Simulation summary

Calculations on an Al<sub>2</sub>B<sub>2</sub>P<sub>3</sub>As(11-20) slab (space group P3m1, #156) (8.8 Å thin film) with PBEsol+D3 yield a calculated direct gap E<sub>g</sub>,dir of 0.920 eV.
With HSEsol, we obtain for AgCuHgSiS<sub>4</sub> (space group I-4, #82) a calculated direct gap E<sub>g</sub>,dir of 1.401 eV.
Calculations on a HfTi<sub>2</sub>SiO<sub>8</sub>(010) slab (space group Imm2, #44) (9.7 Å thin film) with WC yield a calculated direct gap E<sub>g</sub>,dir of 1.143 eV.
Calculations on the (110) surface of Ga2GeTe (space group I-42d) (4.2 Å film) with hybrid DFT (HSE06) yield a calculated direct gap E<sub>g</sub>,dir of 1.769 eV.
Calculations on a Sr<sub>2</sub>TeBr<sub>2</sub>(11-20) slab (space group P-3m1, #164) (9.5 Å thin film) with r2SCAN+rVV10 yield a calculated direct gap E<sub>g</sub>,dir of 3.312 eV.
With HSEsol+SOC, we obtain for an AgBi<sub>2</sub>S<sub>3</sub>F(010) slab (space group P2<sub>1</sub>/m, #11) (5.9 Å thin film) a calculated direct gap E<sub>g</sub>,dir of 1.435 eV.
With HISS, we obtain for an AgBi<sub>2</sub>Se<sub>3</sub>Cl(010) slab (space group P2<sub>1</sub>/m, #11) (8.2 Å thin film) a calculated direct gap E<sub>g</sub>,dir of 1.800 eV.
Calculations on a two-dimensional (2D) nanosheet of δ-GaSe (1-layer-thick film) with HSE06@PBE yield a calculated direct gap E<sub>g</sub>,dir of 3.005 eV. As measured, GaSe (P63mc) has a band gap of 3.5 eV (film, 1 layer, 77 K, scanning tunnelling spectroscopy).
Calculations on the (100) surface of Ba4SbTe2Br (space group I4/mmm) (6.9 Å film) with GW (G0W0 from r2SCAN) yield a calculated direct gap E<sub>g</sub>,dir of 2.702 eV.
With DFT-PBEsol, we obtain for a MgH<sub>2</sub>OCl<sub>2</sub>(100) slab (space group Pnma, #62) (13.2 Å thin film) a calculated direct gap E<sub>g</sub>,dir of 5.128 eV.
Calculations on a BiF<sub>3</sub>(100) slab (space group Cmcm, #63) (9.5 Å thin film) with hybrid DFT (HSE06) yield a calculated direct gap E<sub>g</sub>,dir of 6.092 eV.
Calculations on a MgF<sub>2</sub>(010) slab (space group Pbcn, #60) (5.6 Å thin film) with hybrid DFT (HSE06) yield a calculated direct gap E<sub>g</sub>,dir of 8.559 eV. Experiment gives bulk MgF2 (P42/mnm) a band gap of 12.0 eV.
With rev-vdW-DF2, we obtain for ordered In<sub>0.5</sub>Ga<sub>0.5</sub>Se (space group P3m1, #156) a calculated direct gap E<sub>g</sub>,dir of 0.210 eV.
With HISS, we obtain for ordered Ga<sub>0.6</sub>Al<sub>0.4</sub>P (space group Imm2, #44) a calculated direct gap E<sub>g</sub>,dir of 2.717 eV.
With mBEEF, we obtain for ordered In<sub>0.5</sub>Al<sub>0.5</sub>S (space group C2, #5) a calculated direct gap E<sub>g</sub>,dir of 2.053 eV.
Calculations on the (010) surface of CuCdAlTe3 (space group Cm) (6.5 Å film) with HISS yield a calculated direct gap E<sub>g</sub>,dir of 1.953 eV.
With hybrid DFT (HSE06), we obtain for the (100) surface of Ga2Al3As3Sb2 (space group Imm2) (6.2 Å film) a calculated direct gap E<sub>g</sub>,dir of 0.970 eV.
With DFT-PBEsol, we obtain for SrBi<sub>2</sub>O<sub>6</sub> (space group P6<sub>3</sub>/mcm, #193) a calculated direct gap E<sub>g</sub>,dir of 1.518 eV.
Calculations on an Y<sub>2</sub>Te<sub>3</sub>(010) slab (space group Fddd, #70) (12.1 Å thin film) with DFT-PBEsol yield a calculated direct gap E<sub>g</sub>,dir of 0.638 eV.
With hybrid DFT (HSE06), we obtain for the (010) surface of YNbO4 (space group P2/c) (10.8 Å film) a calculated direct gap E<sub>g</sub>,dir of 5.008 eV. As measured, bulk YNbO4 (monoclinic fergusonite, C2/c) has a band gap of 4.55 eV (powder, UV-vis diffuse reflectance).
With DFT (r2SCAN), we obtain for the (100) surface of K2PtSb2 (space group Cmcm) (6.9 Å film) (remark: doubtful: the cells may differ in a second way, such as a distortion that only some of them made, so their differences needn't come from the stated change) a calculated direct gap E<sub>g</sub>,dir of 1.080 eV.
With sX-LDA, we obtain for an AlBN<sub>2</sub>(11-20) slab (space group R3m, #160) (8.5 Å thin film) a calculated direct gap E<sub>g</sub>,dir of 3.463 eV.
With hybrid DFT (HSE06), we obtain for the (010) surface of Sn2STe (space group Pmc21) (4.6 Å film) (remark: doubtful: the cells may differ in a second way, such as a distortion that only some of them made, so their differences needn't come from the stated change) a calculated direct gap E<sub>g</sub>,dir of 1.892 eV.
With hybrid DFT (HSE06), we obtain for monoclinic Cd3SSeTe (010) (space group Cc, #9) (3.8 Å film) a calculated direct gap E<sub>g</sub>,dir of 2.687 eV.